DFT results

| Crystal | Symmetry | Case | Method | Remark | Result | experiment |
|---|---|---|---|---|---|---|
| TiNb2C2 | Immm | - | optB86b-vdW | - | mean density of states in a window of roughly ±0.2 eV centred on EF 0.525 states/eV per atom | - |
| trigonal MoS3TeTi | P3m1, #156 | 4 GPa | SCAN+rVV10 | - | total magnetic moment per atom 0.13 μB/atom | - |
| monoclinic BrCaClH2O2Sr | Cm, #8 | - | DFT-PBEsol | - | G_Hill 11.10 GPa; Young's modulus E in the Hill approximation 29.72 GPa; Poisson's ratio from the Hill-averaged bulk and shear moduli 0.338; longitudinal sound velocity vl (polycrystalline) 3.767 km/s; isotropic aggregate VS 1.862 km/s | - |
| trigonal Ge2Se10Sn3 | P-3m1, #164 | - | r2SCAN+rVV10 | doubtful: it relaxed to a cell whose proportions differ from the given one's by over 8% | E_form -0.32 eV atom⁻¹ | - |
| hexagonal InNiTi | P63/mmc, #194 | - | PET-OMat-S (machine-learned potential) | - | bulk elastic modulus 118 GPa | - |
| orthorhombic MgSeTeZn | I212121, #24 | 8 GPa | hybrid DFT (HSE06) | - | unit cell dimension a 5.863 angstrom; cell length b 5.856 angstrom; length of lattice vector c 11.44 angstrom; density 5.012 g/cc; mean distance to the closest neighbouring atom 2.460 angstrom; mean distance d_avg of the 4 nearest atoms from the Mg site 2.569 angstrom | - |
| cubic BiPtSc | F-43m, #216 | - | DFT (LDA) | - | volume per atom 21.7 Å3/atom | - |
| hexagonal Si5Zr3 | P-62m, #189 | - | DFT-PBEsol | - | C33 226.2 GPa; C44 88.07 GPa; Poisson's ratio from the Hill-averaged bulk and shear moduli 0.348; longitudinal sound velocity vl (polycrystalline) 6.060 km/s; isotropic aggregate VS 2.923 km/s; ΘD (elastic) 385.2 K | - |
| monoclinic Br2S2Zr | C2/m, #12 | -1% (001) biaxial strain | HSE06+D3 | without LO-TO splitting | highest-frequency Γ mode without LO–TO splitting 577 cm^-1 | - |
| ε-NTi2 | - | - | TM | - | volume per atom 12.3 Å3/atom | volume = 12.37 Å³/atom (diffraction) |
| orthorhombic Si3Sn | Cmcm, #63 | -1.5% (100) biaxial strain | SevenNet-l3i5 (machine-learned potential) | - | ΔE vs. the undeformed cell 3.776 meV/atom; average in-plane normal stress (+ tensile, − compressive) -1.695 GPa | - |
| BeZr | Cmcm | - | hybrid DFT (HSE06) | - | mean density of states in a window of roughly ±0.2 eV centred on EF 1.055 states/eV per atom; mean Fermi velocity ⟨vF⟩ 3.115 10⁵ m/s | - |
| cubic CrCuFe4 | F-43m, #216 | - | DFT-PBEsol | doubtful | wavenumber of the lowest-lying optical phonon at the Brillouin zone centre (negative if imaginary) 101.2 cm^-1 | - |
| hexagonal CoGeN2 | P63/mmc, #194 | - | DFT (LDA) | - | mean density of states in a window of roughly ±0.2 eV centred on EF 0.801 states/eV per atom | - |
| cubic AlCoIrTi | F-43m, #216 | 8 GPa | r2SCAN+rVV10 | - | mean density of states in a window of roughly ±0.2 eV centred on EF 0.262 states/eV per atom; mean Fermi velocity ⟨vF⟩ 4.625 10⁵ m/s; spin polarization near the Fermi level 99.98 %; largest local magnetic moment (spin contribution) 1.227 Bohr magnetons | - |
| SbAlF6 | R-3 | - | SCAN+rVV10 | doubtful: it includes the strain energy of another functional's geometry | E_form -3.12 eV atom⁻¹ | - |
| La2ScZrP4 | P2/m | on the lattice of Y2ScZrP4 | hybrid DFT (HSE06) | - | calculated band-gap energy 0.00 eV | - |
| Sr2Ta2O7 | C2/m | - | TPSS | doubtful: it includes the strain energy of another functional's geometry | E_form -2.99 eV atom⁻¹ | - |
| 10H-SZn | - | -1.6% (0001) biaxial strain | DFT-PBEsol | - | wavenumber of the lowest-lying optical phonon at the Brillouin zone centre (negative if imaginary) 26.94 cm^-1; mean electronic dielectric constant ε∞ 6.091; directionally averaged long-wavelength refractive index 2.468; optical birefringence (extraordinary minus ordinary) 0.036 | unstrained SZn (phase not stated): electronic permittivity = 5.17; unstrained SZn (wurtzite, P63mc): size of the birefringence = 0.02; unstrained SZn (zincblende, F-43m): refractive index = 2.25 (at 10600 nm) |
| tetragonal BCu4Ni2Ti2 | I4/mmm, #139 | - | DFT-PBEsol | - | E_form -0.04 eV atom⁻¹ | - |
| triclinic AgF6Ti | P-1, #2 | +1.5% (001) biaxial strain | DFT-PBEsol | - | volume per atom 14.9 Å3/atom | unstrained AgF6Ti (P-1): volume = 14.10 Å³/atom (diffraction) |
| tetragonal CaNO2Ta | P4mm, #99 | - | SevenNet-l3i5 (machine-learned potential) | - | wavenumber of the lowest-lying optical phonon at the Brillouin zone centre (negative if imaginary) 82.27 cm^-1 | - |
| monoclinic CsNa2SSbSe3 | Cm, #8 | - | DFT (r2SCAN) | - | static relative permittivity 7.2 | - |
| orthorhombic GeO2 | Pnma, #62 | - | PET-OMat-S (machine-learned potential) | - | mean phonon thermal conductivity κph at a temperature of 300 K 10.32 W m⁻¹ K⁻¹; average κL at 300 K (isotopically pure) 10.46 W m⁻¹ K⁻¹ | GeO2 (P42/mnm): thermal conductivity = 52.9 W/(m K) (film, 1100 nm, along c, 300 K, time-domain thermoreflectance) |
| rhombohedral P4Te3 | R-3m, #166 | 1.5 GPa | r2SCAN+D3(BJ) | - | mean density of states in a window of roughly ±0.2 eV centred on EF 0.170 states/eV per atom | - |
| β-GaN | - | - | DFT (r2SCAN) | - | G_Hill 114.2 GPa; Young's modulus E in the Hill approximation 287.1 GPa; C11 286.1 GPa; C12 152.2 GPa; C44 163.4 GPa; highest Γ-point phonon frequency of the simulation cell 686.1 cm^-1 | C11 = 285 GPa (4.7 K, picosecond acoustics); GaN (F-43m): Young's modulus = 293 GPa (film, Berkovich nanoindentation), C12 = 149 GPa (film, 515 nm, 295 K, surface Brillouin scattering), C44 = 157.7 GPa (film, 515 nm, 295 K, surface Brillouin scattering); GaN (P63mc): shear modulus = 118 GPa |
| cubic AsAuSr2 | Fm-3m, #225 | constrained to the Ca2AuAs lattice | MACE-MPA-0 (machine-learned potential) | without LO-TO splitting | highest-frequency Γ mode without LO–TO splitting 151 cm^-1 | - |
| tetragonal BiNbO4 | I41/a, #88 | - | DFT (r2SCAN) | - | reciprocal of the direction-averaged inverse hole effective mass 1.263 m0 | - |
| hexagonal KPo2Y | P63/mmc, #194 | - | DFT-PBEsol | - | bulk elastic modulus 27 GPa | - |
| monoclinic AlRbTe2 | C2/c, #15 | - | vdW-DF3-opt1 | - | calculated minimum direct band gap 2.258 eV | - |
| monoclinic Co2GeRhY2 | C2/m, #12 | - | DFT (r2SCAN) | - | E_form -0.46 eV atom⁻¹ | - |
| InSiP | R3m | - | DFT (r2SCAN) | - | isotropic aggregate VS 3.253 km/s; ΘD (elastic) 374.7 K | - |